- SnBa (space group P4/mmm, No. 123): mBEEF mean atomic volume 36.2 A^3/atom [experimental value: SnBa (Cmcm): volume 38.53 Å³/atom (diffraction)]
- Pt$_{4}$ScMgGe$_{2}$ (space group Amm2, No. 38): LDA near-Fermi-level density of states (DOS, window half-width ≈ 0.2 eV) 0.329 states/eV per atom
- Ni2In-type Mn2Sn (space group P63/mmc), spins ferromagnetic: r2SCAN-L magnetic moment 2.05 Bohr magnetons per atom [experimental value: Mn2Sn (P63/mmc): saturation moment per atom 0.9 μB]
- AgV$_{3}$ (space group Pm$\bar{3}$m, No. 221): PET-MAD-S 1.6 (machine-learned potential) mean atomic volume 14.5 A^3/atom